{"compound": "Ga3B2P3Sb2", "space_group": "R3m, rhombohedral", "system": "(11-20) face, thickness t = 5.6 Å", "method": "LDA", "computed minimum direct energy gap [eV]": 0.299}
{"compound": "Rh2ZnIn5", "space_group": "P42/m, tetragonal", "method": "PBEsol", "V/N [Å3/atom]": 21}
{"compound": "GeSi13", "space_group": "Cm", "system": "Ga substituting for Si (site 7 of 7), 1 in 65", "method": "vdW-DF2", "computed largest spacing between adjacent energy levels near the Fermi level [eV]": 0.617, "computed HOMO-LUMO gap [eV]": 0.000}
{"compound": "CoSeS", "space_group": "P3m1", "system": "sheet, 1 layer", "method": "LDA", "energy of cleavage [J/m²]": 0.6}
{"compound": "Sr2Rh3Sn", "space_group": "R-3m, rhombohedral", "system": "Ca dopant on a Sr site, 1 out of 8", "method": "rev-vdW-DF2", "N(E) within ~0.4 eV of E_F [states/eV per atom]": 0.738}
{"compound": "Y4Zn3Sn", "space_group": "R-3m, rhombohedral", "system": "(10-10) face, thickness t = 4.4 Å", "method": "HSEsol", "computed bandgap energy [eV]": 0.0}
{"compound": "Ti2Co2Cu", "space_group": "P4/mbm", "system": "(100) surface, 6.7 Å film", "method": "PBEsol", "electron work function [eV]": 3.8}
{"compound": "Ga2Te5", "space_group": "I4/m", "system": "(101) surface, 20.6 Å film", "method": "HSE06", "surface energy [J/m²]": 0.2}
{"compound": "CsHg2GaSe4", "system": "(001) film, approximately 9 Å thick, indexed in the unit cell of the ordered structure", "method": "r²SCAN", "ionization energy [eV]": 5.8}
{"compound": "MgLaPdSi2", "space_group": "I-4m2, tetragonal", "system": "(100) face, thickness t = 12.5 Å", "method": "r²SCAN+D3(BJ)-ATM+SOC", "electron work function [eV]": 3.8}
{"compound": "InGaSe2", "space_group": "P3m1", "system": "sheet, 2 layers", "method": "rev-vdW-DF2", "CBM depth below vacuum [eV]": 4.9}
{"compound": "CrZn4", "system": "(110) film, approximately 13 Å thick, {210} in cubic notation, with copper replacing the outermost zinc", "method": "r²SCAN", "electron work function [eV]": 4.5}
{"compound": "ordered Zr0.5Ti0.5Fe", "space_group": "P4/mmm, tetragonal", "system": "(110) face, thickness t = 10.7 Å", "method": "PBEsol", "magnetization M [μ_B/atom]": 0.1}
{"compound": "Ca3CrN3", "space_group": "Cmcm, orthorhombic", "system": "(001) face, thickness t = 5.0 Å", "method": "HSE06", "remark": "doubtful: it includes the strain energy of another functional's geometry", "surface energy [J/m²]": 0.9}
{"compound": "cubic BaF2", "space_group": "Fm-3m", "method": "LDA", "computed minimum direct energy gap [eV]": 6.498, "expt.": "smallest direct gap 11.0 eV (far-UV reflectance)"}
{"compound": "scheelite-type barium tungsten oxide", "space_group": "I41/a, tetragonal", "system": "Cs dopant on a Ba site, 1 out of 4", "method": "PBEsol", "total spin moment per cell [Bohr magnetons]": 1, "largest on-site spin moment [Bohr magnetons]": 0.092}
{"compound": "Pb4SnS4Se", "space_group": "C2/m, monoclinic", "system": "neutral Sn self-interstitial, 30-atom host supercell, chemical potentials taken from the elemental phases", "method": "r²SCAN+rVV10", "defect formation energy [eV]": 2.8}
{"compound": "YHfB4", "space_group": "P-3m1", "system": "Zr substituting for Hf, 1 in 9", "method": "HSE03", "N(E) within ~0.4 eV of E_F [states/eV per atom]": 0.199}
{"compound": "BaH2SiP4O14", "space_group": "P-1", "system": "Ge substituting for P (site 2 of 2), 1 in 8", "method": "r²SCAN", "total spin moment per cell [Bohr magnetons]": 1, "largest on-site spin moment [Bohr magnetons]": 0.497}
{"compound": "ScAgF4", "space_group": "P21/c, monoclinic", "system": "(010) face, thickness t = 5.2 Å", "method": "r²SCAN", "CBM depth below vacuum [eV]": 3.1}
{"compound": "VS2", "space_group": "P42/mnm", "method": "r²SCAN", "lattice parameter along the a axis [Å]": 5.701, "c lattice constant [Å]": 3.202, "crystallographic density D_x [g/cm^3]": 3.671, "mean nearest-neighbour (NN) spacing [Å]": 2.291, "average bond length from V to its 6 closest atoms [Å]": 2.325}
{"compound": "NbW3S6Se2", "space_group": "Imm2, orthorhombic", "method": "GFN1-xTB (tight binding)", "N(E) within ~0.4 eV of E_F [states/eV per atom]": 0.435}
{"compound": "Zn2Sn2P2BiSb", "space_group": "P1, triclinic", "method": "PBEsol", "polycrystalline shear wave velocity [km/s]": 2.195, "Θ_D (elastic) [K]": 243.2}
{"compound": "TiNb2WAl12", "space_group": "Cmm2, orthorhombic", "system": "neutral Nb vacancy (site 1 of 2), 48 atoms/cell", "method": "PBEsol", "N(E) within ~0.4 eV of E_F [states/eV per atom]": 0.268}